Q: What does DFT (r2SCAN) give for Sr2CaO3 (P-3m1, no. 164) ((0001) in-plane biaxial strain of +1%)?
A: The theoretical bandgap is 3.79 eV.

Task: estimate the DFT (LDA) result for TaPt3 (Pm-3m, no. 221).
Answer: theoretical bandgap 0.00 eV

Q: What does r²SCAN+SOC give for CaAl2PtPb (Fmm2, no. 42)?
A: The theoretical bandgap is 0.00 eV.

Q: What does BEEF-vdW give for Pb2ZnO2Br2 (C2/m, no. 12)?
A: The theoretical bandgap is 2.61 eV.

Task: estimate the HISS result for Ba2Cu3Se5 (Cmmm, no. 65).
Answer: theoretical bandgap 0.00 eV

Task: estimate the r²SCAN+rVV10 result for MgLaNi2Bi2 (P-3m1).
Answer: theoretical bandgap 0.00 eV

Q: What does HSE12s give for Ag3Y6Al2In (Immm) (on the lattice of Mg3Y6Al2In)?
A: The theoretical bandgap is 0.00 eV.

Q: What does DFT (PBEsol) give for zinc-blende lutetium nitride?
A: The theoretical bandgap is 2.16 eV.
When LuN (rock-salt, Fm-3m) is measured, the band gap is 1.55 eV.

Task: estimate the TASK result for MgCN2 (P63/mmc) (-1.2% uniaxial strain along [1-100]).
Answer: theoretical bandgap 5.16 eV

Task: estimate the hybrid DFT (HSE06) result for HfSn2GeO8 (C2/m, no. 12) (constrained to the HfTi2GeO8 lattice).
Answer: theoretical bandgap 4.79 eV

Q: What does DFT (PBEsol) give for tetragonal SrHfO3 (I4/mcm) (+3% biaxial strain in the (001) plane, other dimensions held)?
A: The theoretical bandgap is 3.93 eV.
As measured, unstrained SrHfO3 (cubic perovskite, Pm-3m) has a band gap of 6.1 eV.

Task: estimate the CAM-B3LYP result for Cu2InBS4 (I-4).
Answer: theoretical bandgap 5.25 eV

Task: estimate the r²SCAN+D3(BJ)-ATM result for Ru2Pt (Immm).
Answer: theoretical bandgap 0.00 eV

Q: What does HSEsol give for Sc2S2O6ClF (Pm, no. 6) (constrained to the Sc2Se2O6ClF lattice)?
A: The theoretical bandgap is 4.96 eV.

Task: estimate the hybrid DFT (HSE06) result for lutetium phosphate (LuPO4) (P4/nbm, no. 125).
Answer: theoretical bandgap 6.52 eV
In experiments on LuPO4 (I41/amd), the optical gap is 8.6 eV (host exciton creation energy).

Q: What does hybrid DFT (HSE06) give for chalcopyrite copper indium diselenide (I-42d, no. 122) (external pressure of 1 GPa)?
A: The theoretical bandgap is 0.80 eV.
As measured, CuInSe2 (chalcopyrite, I-42d) at ambient pressure has a band gap of 1.0 eV (direct).